First-principles data

crystal & space group & system & method & remark & top optical phonon [cm-1] & measured \\
\hline
In4AlAsSb4 & R3m & - & PET-OMAD-S (machine-learned potential) & without LO-TO splitting & 338 & - \\
vacancy-ordered double perovskite Cs2TeCl6 & Fm-3m & - & GGA-PBEsol & without LO-TO splitting & 278 & highest zone-centre phonon 286 cm⁻¹ (powder, Raman) \\
CaLaIrZn & Amm2 & - & HSE & without LO-TO splitting & 196 & - \\
In$_{5}$P$_{3}$As$_{2}$ & C2 & - & PET-MAD-S 1.6 (machine-learned potential) & without LO-TO splitting & 322 & - \\
Hf$_{3}$Ti$_{3}$CoSb$_{2}$ & P$\bar{6}$2m & - & PET-OMat-S (machine-learned potential) & without LO-TO splitting & 226 & - \\
Ti$_{2}$PdAuGa$_{4}$ & Amm2 & - & MACE-MPA-0 (machine-learned potential) & doubtful: it relaxed to a cell whose proportions differ from the given one's by over 8%; without LO-TO splitting & 213 & - \\
Ru$_{2}$Pd$_{8}$Ga & C2/m & - & PET-OMat-S (machine-learned potential) & without LO-TO splitting & 209 & - \\
MoPtTi & Cmmm & - & GGA-PBEsol & without LO-TO splitting & 290 & - \\
In$_{4}$N$_{2}$AsSb & Pmm2 & - & PET-OMAD-S (machine-learned potential) & without LO-TO splitting & 422 & - \\
SrCd4O5 & C2/m & - & MACE-MPA-0 (machine-learned potential) & without LO-TO splitting & 418 & - \\
C4Cl3CoO4Ge & R3 & at 2 GPa & r2SCAN+D3(BJ) & without LO-TO splitting & 2182 & - \\
Pd$_{5}$AuSb & P4/mmm & - & GGA-PBEsol & without LO-TO splitting & 223 & - \\
2H-InAs & - & - & GGA-PBEsol & without LO-TO splitting & 211 & InAs (P63mc): highest zone-centre phonon 217.2 cm⁻¹ (nanostructure, 78 K, Raman scattering) \\
Cs$_{2}$CaPbBr$_{6}$ & Fm$\bar{3}$m & - & PET-OMAD-S (machine-learned potential) & without LO-TO splitting & 198 & - \\
K$_{2}$Au$_{2}$TiSe$_{4}$ & C222 & - & SevenNet-l3i5+D3(BJ) (machine-learned potential) & without LO-TO splitting & 272 & - \\
NaTi2PbO6 & C2/c & - & MACE-MPA-0 (machine-learned potential) & without LO-TO splitting & 828 & - \\
MgHg2Te3 & Imm2 & - & GGA-PBEsol & without LO-TO splitting & 245 & - \\
YCd4 & Pmma & - & PET-OMat-S (machine-learned potential) & without LO-TO splitting & 160 & - \\
LaCrO3 & Imma & - & GGA-PBEsol & without LO-TO splitting & 724 & - \\
La6InGa2 & P-62m & - & PET-OMat-S (machine-learned potential) & without LO-TO splitting & 156 & - \\
CaN6 & P21/m & - & GGA-PBEsol & without LO-TO splitting & 2311 & - \\
RhNiCuAl & Pmmm & - & optPBE-vdW & without LO-TO splitting & 338 & - \\
SrCaSn2O6 & Pmn21 & - & rigid-ion Morse (force field) & without LO-TO splitting & 835 & - \\
MoPt$_{5}$ & P4/mmm & - & PET-OMat-S (machine-learned potential) & without LO-TO splitting & 213 & - \\